Calculated properties

Formula; Symmetry; Theory; Cell volume per atom [Å3/atom]; observed
IrSiTe3; R-3; HSE06+D3; 24.2; -
WGe2; I4/mmm; DFT-r2SCAN; 15.1; -
zinc hafnium titanium nitride Zn2HfTiN4; Pc; DFT-r2SCAN; 12.7; -
sodium indium antimonide NaInSb2; P-421m; DFT-r2SCAN; 31.0; -
CsNb2W6O26N; R3; r²SCAN+U; 15.4; -
rocksalt SnS; Fm-3m; DFT-r2SCAN; 24.5; volume 24.39 Å³/atom (diffraction)
barium bismuth oxide BaBi2O; P-3m1; DFT-r2SCAN; 32.2; -
h-W2N3; -; rev-vdW-DF2; 11.3; -
cesium thallium antimonide Cs3TlSb2; C2/m; DFT-r2SCAN; 52.7; -
barium niobium oxide BaNbO3; P63/mmc; DFT-r2SCAN; 14.2; BaNbO3 (Pm-3m): volume 13.18 Å³/atom (diffraction)
lithium oxide Li2O2; P21/c; DFT-r2SCAN; 8.8; Li2O2 (P63/mmc): volume 8.37 Å³/atom (diffraction)
cadmium antimonide CdSb2; I4122; DFT-r2SCAN; 32.2; -
Zn2SiSe4; I-42m; r²SCAN+rVV10; 23.5; -
Sb8Te9; P-3m1; rev-vdW-DF2; 32.8; Sb8Te9 (R-3m): volume 31.85 Å³/atom (293 K, diffraction)
B1 YN; -; DFT-r2SCAN; 14.7; volume 14.65 Å³/atom (diffraction)
Sn3Si2O25P6; R-3; DFT-r2SCAN; 14.4; -
Ge2N3H; P-3; DFT-r2SCAN; 14.5; -
yttrium bismuth oxide Y5Bi3O12; Im-3m; DFT-r2SCAN; 15.8; -
MgGeN2; I-42d; DFT-HSE06; 11.7; -
calcium rhenium silicide CaRe4Si2; Pnnm; DFT-r2SCAN; 16.0; -
magnesium beryllium aluminum boride MgBeAl3B7; P-6m2; DFT-r2SCAN; 8.9; -
bcc SF6; -; optB86b-vdW; 14.1; SF6 (C2/m): volume 12.64 Å³/atom (diffraction)
cobalt rhodium oxide CoRh3O6; R3; DFT-r2SCAN; 10.0; -
TaPdPt2 intermetallic; Pmmn; DFT-r2SCAN; 15.4; -
ScCm7Mo6O30; R-3; r²SCAN+U; 13.5; -
nickel oxide NiO2; Pnnm; r²SCAN+U; 9.2; -
manganese iridium phosphide MnIrP8; C2/c; DFT-PBEsol; 15.1; -
ZnMgTeSe; R3m; r²SCAN+rVV10; 27.3; -
hafnium zirconium nitride Hf3ZrN4; Pm-3m; DFT-r2SCAN; 11.7; -
sodium lithium beryllium fluoride Na3LiBe2F8; C2/c; DFT-PBEsol; 11.0; -
sodium niobium oxide NaNbO2; R3m; DFT-r2SCAN; 11.0; NaNbO2 (P63/mmc): volume 11.01 Å³/atom (diffraction)
PbPTe3; R-3; HSE06+D3; 31.2; -